First-principles data

Formula & Space group & System & observed & Functional & Remark & Vacuum work function [eV] \\
\hline
W₂MoSi₆ (001) & C222, orthorhombic & 19.8 Å film & - & RPBE & - & 4.04 \\
L12 Ni₃Mn (111) & - & 4.0 Å film & - & PW91 & - & 4.50 \\
Au₂AgSn (001) & Cmcm, orthorhombic & 4.9 Å film & - & r2SCAN+D3(BJ) & - & 4.51 \\
YbBiSb (100) & Amm2, orthorhombic & 11.4 Å film & - & PBE & - & 3.80 \\
VS₂ & P3̄m1, trigonal & 2D slab, 2 layers & - & PBE & - & 5.50 \\
MoSi2-type Cr₂Al (110) & - & 4.1 Å film & - & LDA & doubtful & 4.99 \\
NbSe₂ & P6₃/mmc, hexagonal & 2D slab, 2 layers & NbSe2 (P63/mmc): work function 5.9 eV & PBE & - & 5.65 \\
HfTiN₂ (010) & Pmmn, orthorhombic & 6.6 Å film & - & LDA & - & 2.68 \\
Co2AsI & P-6m2 & (11-20) surface, 5.4 Å film & - & PBE & - & 4.79 \\
ReRu₃ (0001) & P6₃/mmc, hexagonal & 6.4 Å film & - & PBEsol & - & 5.02 \\
TaCo₂Al (110) & P4/mmm, tetragonal & 3.9 Å film & - & PBEsol & - & 4.41 \\
TaNbN₂ (100) & Imm2, orthorhombic & 8.7 Å film & - & LDA & - & 4.79 \\
NbSb₂ (010) & C2/m, monoclinic & 5.4 Å film & - & r²SCAN & - & 4.44 \\
CoAl & - & (110) film, about 10 Å thick, with Pt for the outermost Al & - & r2SCAN+rVV10 & doubtful & 5.37 \\
Fe & - & thin (001)-oriented layer, about 10 Å thick, with Ru for the outermost Fe & - & PBE & - & 4.61 \\
WGeSi (001) & Cmcm, orthorhombic & 11.5 Å film & - & PW91 & - & 4.48 \\
BaPb3 & R-3m & (0001) surface, 22.6 Å film & - & PBE+D3(BJ) & - & 3.19 \\
FeCu₄Al₅ (101) & P4/mmm, tetragonal & 5.7 Å film & - & r²SCAN & doubtful & 4.28 \\
3R-NbS₂ & R3m, rhombohedral & 2D slab, 4 layers & - & PBEsol & - & 6.17 \\
FeNiI₄ & - & Te dopant on an I site (next to 3 Ni) in a sheet, 6.25% Te & - & revPBE & - & 4.71 \\
HfSiSe (100) & P4/nmm, tetragonal & 5.4 Å film & - & revTPSS & - & 4.47 \\
AuAgIn (112̄0) & R3m, rhombohedral & 6.2 Å film & - & BLYP & - & 4.07 \\
RhAl₃ (110) & P4/mmm, tetragonal & 8.1 Å film & - & r²SCAN & - & 4.60 \\
TaMoSe4 & Cm & sheet, 1 layer & - & PBE+D3(BJ) & - & 5.36 \\
triclinic CuV₂O₆ (100) & - & 6.7 Å film & - & LDA & - & 6.49 \\
Mo₄SeS₃Te₄ & - & neutral Mo-site vacancy (next to 3 S and 3 Te) in a sheet, 36-atom cell & - & PBEsol & doubtful & 5.41 \\
WMoTe4 & Pmn21 & sheet, 1 layer & - & rev-vdW-DF2 & - & 3.74 \\
TaMoCN (112̄0) & P6̄m2, hexagonal & 7.2 Å film & - & PBE & - & 3.41 \\
PtCuAl₄ (100) & I422, tetragonal & 12.1 Å film & - & LDA & - & 4.48 \\
CuGaTe2 & R-3m & (11-20) surface, 8.1 Å film & - & PBE & - & 4.77 \\
PtTe & R-3m & sheet, 1 layer & - & LDA & - & 4.83 \\
CaFe₂PAs (100) & I4mm, tetragonal & 5.9 Å film & - & PBE & doubtful & 4.06 \\